## BiInS3 (Pnma)
DFT-HSE06 results
theoretical least direct gap: 2.49 eV
lab value: BiInS3 (Pnma): band gap = 1.3 eV (film, 500 nm, optical absorption)